Calculations on orthorhombic TaNb<sub>3</sub>C<sub>4</sub> [Cmmm, orthorhombic] with PET-MAD-S 1.6 (machine-learned potential) yield a compression modulus of 220 GPa.

Calculations on hexagonal TaWCo<sub>6</sub> [P-6m2, hexagonal] with DFT-PBEsol yield an a-axis lattice constant of 5.064 Å, a c-axis lattice parameter of 4.065 Å, a ρ<sub>calc</sub> of 13.21 g/cm^3, a mean nearest-neighbour (NN) spacing of 2.451 Å, a shortest Ta nearest-neighbour distance of 2.533 Å and a longest center-to-vertex distance in the Ta coordination polyhedron of 2.549 Å.

Calculations on B2 LaAg with PBE+D3 yield a N(E) within ~0.2 eV of E<sub>F</sub> of 1.182 states/eV per atom and a mean Fermi velocity ⟨v<sub>F</sub>⟩ of 4.356 10⁵ m/s.

With DFT-PBEsol, we obtain for tetragonal InGaN<sub>2</sub> [P-4m2, tetragonal] (uniaxial strain ∥ [110]: +3%) an a-axis lattice constant of 3.372 Å, a c-axis lattice parameter of 4.736 Å, a ρ<sub>calc</sub> of 6.562 g/cm^3, a mean nearest-neighbour (NN) spacing of 2.022 Å, a shortest N nearest-neighbour distance of 1.981 Å and a longest center-to-vertex distance in the N coordination polyhedron of 2.146 Å.

With CHGNet 0.3.0 (machine-learned potential), we obtain for RbCuMnS2 [I-4m2] (-1.5% biaxial strain in the (001) plane) an atomic volume of 21.7 Å^3/atom.

With PBE+D3(BJ), we obtain for rhombohedral Bi<sub>8</sub>Te<sub>9</sub> [R-3m, rhombohedral] (+2.25% (0001) biaxial strain) an a-axis lattice constant of 4.511 Å, a c-axis lattice parameter of 99.45 Å, a ρ<sub>calc</sub> of 8.017 g/cm^3, a mean nearest-neighbour (NN) spacing of 3.122 Å, a shortest Bi nearest-neighbour distance of 3.079 Å and a longest center-to-vertex distance in the Bi coordination polyhedron of 3.270 Å. In the lab, unstrained Bi8Te9 (R-3m) shows a = 4.41, c = 103 Å.

With DFT-PBE, we obtain for rhombohedral Ta<sub>5</sub>W<sub>2</sub>C<sub>7</sub> [R-3m, rhombohedral] (+0.75% (0001) biaxial strain) a N(E) within ~0.4 eV of E<sub>F</sub> of 0.370 states/eV per atom, a strain energy of 2.273 meV atom⁻¹ and a mean in-plane stress σ<sub>∥</sub> (positive = tensile) of 4.415 GPa.

With DFT-PBE, we obtain for hexagonal SnC [P6<sub>3</sub>mc, hexagonal] (remark: without LO-TO splitting) a highest phonon wavenumber at q = 0 (without LO–TO splitting) of 626 cm⁻¹.

Calculations on cubic Li<sub>2</sub>CdPb [Fm-3m, cubic] (same cell size and shape as Li<sub>2</sub>CdSb) with DFT-PBEsol yield a mean nearest-neighbour (NN) spacing of 2.901 Å and an avg. NN distance at the Pb site (8 neighbors) of 2.901 Å.

Calculations on a two-dimensional structure of Ga<sub>2</sub>SeS with PBEsol+D3(BJ)-ATM+SOC (remark: doubtful) yield an ionisation energy of 6.01 eV.

Calculations on CoCuRh₄O₈ [F4̄3m] with DFT-PBEsol yield a largest local magnetic moment (spin contribution) of 2.385 μ_B.

Calculations on Ag with DFT-PBEsol yield a mean Fermi velocity ⟨v<sub>F</sub>⟩ of 14.17 10⁵ m/s, a Voigt–Reuss–Hill shear modulus of 34.34 GPa, an E<sub>VRH</sub> of 93.75 GPa, a C<sub>11</sub> of 140.0 GPa, a C<sub>12</sub> of 103.9 GPa and a C<sub>44</sub> of 52.68 GPa. Experiment gives it a shear modulus of 30.3 GPa (fcc), a Young's modulus of 75.8 GPa (fcc, average), a C11 of 124 GPa (single crystal, 300 K), a C12 of 93 GPa (single crystal, 300 K) and a C44 of 44.3 GPa (single crystal, 293 K, ultrasonic).